First-principles data

LAK run on hafnium vanadium oxide (HfVO₄) [P4/nmm, tetragonal] finished: density of electronic states g(E) within roughly 0.4 eV on either side of the Fermi level = 0.150 states/eV per atom, spin polarisation near the Fermi level = 96.23 %, largest local spin magnetic moment μ_spin = 1.119 μ_B
SevenNet-l3i5 (machine-learned potential) run on yttrium hypocarbide electride, under biaxial strain of +0.75% in the (101̄0) plane finished: average volume per atom = 23 Å3/atom; vs lab value: unstrained Y2C (R-3m): volume = 22.71 Å³/atom (diffraction)